Calculated properties

Within HSE06 hybrid DFT, SrCaYAgSe4 in P2/m is found to have a maximum zone-centre vibrational frequency of the computational cell of 228.6 1/cm and a formation energy referenced to the P2/m phases of Ca2YAgSe4 and Sr2YAgSe4 of -12.50 meV per atom. Within DFT (PBEsol), beta-GaN is found to have an average lattice thermal conductivity at 300 K of 206.9 W/m·K and a mean phonon thermal conductivity κ_ph at 300 K, excluding phonon-isotope scattering of 288.3 W/m·K. In experiments on GaN (wurtzite, P63mc), the thermal conductivity is 2.3 W/(cm K) (298 K). SrHfO3 in Cmcm (+1.5% equibiaxial strain in (010)) was studied in r2SCAN meta-GGA (remark: without LO-TO splitting), where its ω_max(Γ) equals 810 1/cm. Co2NiGe2 in R3m was studied in AM05, where its V/N equals 11.6 Å³ per atom. Mo3Cu2Al in P4/mmm was studied in HSE06 hybrid DFT (remark: doubtful: it includes the strain energy of another functional's geometry), where its formation energy from the elements equals 0.19 eV/atom. Within r2SCAN meta-GGA, RbB3S5 in P1 (remark: doubtful) is found to have an orientationally averaged effective hole mass (harmonic average) of 2.735 m₀. Within N12, AgAl in Pm is found to have a V/N of 16.4 Å³ per atom. In experiments on AgAl (R-3m), the volume is 17.18 Å³/atom (diffraction). K6B2AsP3 in P1 was studied in r2SCAN meta-GGA, where its static relative permittivity equals 8.7. AlVW in P3m1 was studied in WC, where its density of states within about 0.2 eV of the Fermi energy equals 0.455 states/eV per atom and its average electron speed at the Fermi level equals 3.624 10⁵ m/s. Cd2GeSiP4 in I-4 (at 3 GPa) was studied in DFT (PBEsol), where its V/N equals 20.8 Å³ per atom. ZrTiGe2O8 in I-4 was studied in DFT (PBEsol), where its V/N equals 9.9 Å³ per atom. Within DFT (PBEsol), Ta2V2CN3 in P3m1 is found to have a V/N of 9.7 Å³ per atom. CaPtBi2 in P-6m2 was studied in DFT (PBEsol), where its V/N equals 27.9 Å³ per atom. Within r2SCAN meta-GGA, NaLa2TaS2O4 in P1 is found to have a maximum zone-centre vibrational frequency of the computational cell of 681.7 1/cm. Within DFT (PBEsol), Nb3In in Pm-3n (at 12 GPa) is found to have a density of states within about 0.2 eV of the Fermi energy of 1.429 states/eV per atom. Within r2SCAN meta-GGA, CaCuF6 in R-3 (-0.8% equibiaxial strain in (0001)) is found to have a spin polarization ratio near the Fermi energy of 100 %, a maximum local spin moment of 0.660 Bohr magnetons, a strain energy of 0.096 meV per atom and an average in-plane stress (tensile positive) of -0.322 GPa. Within HSE06 hybrid DFT, YHfTiIr2 in F222 is found to have a calculated energy band gap of 0.00 eV. Within DFT (PBEsol), TiMo5Al2C4 in P3m1 (remark: without LO-TO splitting) is found to have an ω_max(Γ) of 677 1/cm. Ga6P3As2Sb in Pmm2 was studied in HSEsol, where its electron band mass equals 0.13 m₀. Within DFT (PBEsol), TiAu4Ag in C2/m is found to have a frequency of the lowest Γ-point optical mode (negative values denote imaginary frequencies) of 34.17 1/cm. Within DFT (PBEsol), Ni2CuSi in I4/mmm is found to have a V/N of 10.7 Å³ per atom. Within PBEsol+D3(BJ)-ATM, MgHfIrIn in F-43m (remark: doubtful) is found to have a static relative permittivity of 32.7. Rh5Ge3 in Cmmm was studied in HSE06 hybrid DFT, where its density of states within about 0.2 eV of the Fermi energy equals 0.304 states/eV per atom. Within PBEsol+DMFT, TiPt4Al in Cmmm (+3% biaxial strain in the (001) plane) is found to have a largest long-lived d-shell local moment in the paramagnetic state of 0.103 Bohr magnetons, a largest instantaneous d-electron local moment of 1.532 Bohr magnetons and a quasiparticle mass enhancement 1/Z of 1.044.